Computed values

Calculations on tetragonal Mg2CaLi in P4/mmm (under biaxial strain of +2.4% in the (001) plane) with DFT-PBE (remark: without LO-TO splitting) yield a maximum zone-center phonon frequency (no LO-TO splitting) of 285 cm⁻¹.
Calculations on trigonal GeSi2 in P-3m1 (under biaxial strain of -1% in the (0001) plane) with GFN1-xTB (tight binding) (remark: without LO-TO splitting) yield a maximum zone-center phonon frequency (no LO-TO splitting) of 451 cm⁻¹.
Calculations on tetragonal NbScO4 in P-4m2 (16 GPa) with DFT-PBE (remark: without LO-TO splitting) yield a maximum zone-center phonon frequency (no LO-TO splitting) of 695 cm⁻¹.
Calculations on AlBAs2 in R3m with DFT (LDA) (remark: without LO-TO splitting) yield a maximum zone-center phonon frequency (no LO-TO splitting) of 639 cm⁻¹.
With vdW-DF-C09, we obtain for 1T-HfSe2 (remark: without LO-TO splitting) a maximum zone-center phonon frequency (no LO-TO splitting) of 219 cm⁻¹.
Calculations on trigonal B2NP in P3m1 (under biaxial strain of -1% in the (11-20) plane) with DFT-PBE (remark: without LO-TO splitting) yield a maximum zone-center phonon frequency (no LO-TO splitting) of 981 cm⁻¹.
With DFT-PBEsol, we obtain for orthorhombic BaH2 (-2.4% uniaxial strain parallel to [100]) (remark: without LO-TO splitting) a maximum zone-center phonon frequency (no LO-TO splitting) of 972 cm⁻¹.
Calculations on monoclinic Ge2Sb2SeTe4 in Cm with MACE-MPA-0 (machine-learned potential) (remark: without LO-TO splitting) yield a maximum zone-center phonon frequency (no LO-TO splitting) of 157 cm⁻¹.
Calculations on tetragonal ZnAu2SiS4 in I-42m with PET-MAD-S 1.6 (machine-learned potential) (remark: without LO-TO splitting) yield a maximum zone-center phonon frequency (no LO-TO splitting) of 483 cm⁻¹.
Calculations on CdCO3 in R-3c (on the lattice of MgCO3) with MACE-MPA-0 (machine-learned potential) (remark: without LO-TO splitting) yield a maximum zone-center phonon frequency (no LO-TO splitting) of 1544 cm⁻¹.
With DFT-PBEsol, we obtain for hexagonal Au3Mg in P6_3/mmc (remark: without LO-TO splitting) a maximum zone-center phonon frequency (no LO-TO splitting) of 244 cm⁻¹.
Calculations on Rh2O3 in R-3c (+0.8% biaxial strain in the (0001) plane) with SevenNet-0+D3(BJ) (machine-learned potential) (remark: without LO-TO splitting) yield a maximum zone-center phonon frequency (no LO-TO splitting) of 510 cm⁻¹.
With PET-OMat-S (machine-learned potential), we obtain for trigonal AlBNP in P3m1 (under biaxial strain of +2% in the (0001) plane) (remark: without LO-TO splitting) a maximum zone-center phonon frequency (no LO-TO splitting) of 825 cm⁻¹.
With CHGNet 0.3.0 (machine-learned potential), we obtain for CuAu-I ordered InGaAs2 in P-4m2 (+1.6% biaxial strain in the (001) plane) (remark: without LO-TO splitting) a maximum zone-center phonon frequency (no LO-TO splitting) of 161 cm⁻¹.
With MACE-MPA-0 (machine-learned potential), we obtain for rhombohedral FeLiO2 in R3m (remark: not the ground state; without LO-TO splitting) a maximum zone-center phonon frequency (no LO-TO splitting) of 512 cm⁻¹.
Calculations on cubic WS3 in Pm-3m (under biaxial strain of +4.5% in the (001) plane) with DFT (LDA) (remark: without LO-TO splitting) yield a maximum zone-center phonon frequency (no LO-TO splitting) of 399 cm⁻¹.
Calculations on trigonal ZnMg2O3 in P-3m1 (-3% uniaxial strain parallel to [0001]) with DFT-PBE (remark: without LO-TO splitting) yield a maximum zone-center phonon frequency (no LO-TO splitting) of 607 cm⁻¹.
With rigid-ion Morse (force field), we obtain for orthorhombic SnSiO4 in Cmmm (under biaxial strain of +3% in the (001) plane) (remark: without LO-TO splitting) a maximum zone-center phonon frequency (no LO-TO splitting) of 878 cm⁻¹.
Calculations on InAs (sheared by +6.75% between the [001] and [110] axes) with PET-OMat-S (machine-learned potential) (remark: without LO-TO splitting) yield a maximum zone-center phonon frequency (no LO-TO splitting) of 203 cm⁻¹. Measurements on unstrained InAs (zinc blende, F-43m) find a highest zone-centre phonon of 217.3 cm⁻¹ (300 K, Raman).
With MACE-MPA-0 (machine-learned potential), we obtain for tetragonal TaV4C5 in I4/mmm (remark: without LO-TO splitting) a maximum zone-center phonon frequency (no LO-TO splitting) of 639 cm⁻¹.
Calculations on cubic PbCsI3 (4 GPa) with DFT-PBE (remark: without LO-TO splitting) yield a maximum zone-center phonon frequency (no LO-TO splitting) of 128 cm⁻¹.
Calculations on orthorhombic BaF2 with PET-OMAD-S (machine-learned potential) (remark: without LO-TO splitting) yield a maximum zone-center phonon frequency (no LO-TO splitting) of 326 cm⁻¹. As measured, BaF2 (fluorite, Fm-3m) has a highest zone-centre phonon of 240.9 cm⁻¹ (single crystal, 300 K, Raman spectroscopy).
With PET-OMat-S (machine-learned potential), we obtain for tetragonal Cu2S in P4_32_12 (uniaxial strain ∥ [110]: +1%, transverse dimensions constant) (remark: without LO-TO splitting) a maximum zone-center phonon frequency (no LO-TO splitting) of 303 cm⁻¹.
Calculations on thortveitite-type Mg2As2O7 in C2/m (under biaxial strain of -1.5% in the (010) plane) with PET-OMat-S (machine-learned potential) (remark: without LO-TO splitting) yield a maximum zone-center phonon frequency (no LO-TO splitting) of 964 cm⁻¹. When unstrained Mg2As2O7 (C2/m) is measured, the highest zone-centre phonon is 1006 cm⁻¹ (powder, highest infrared absorption maximum).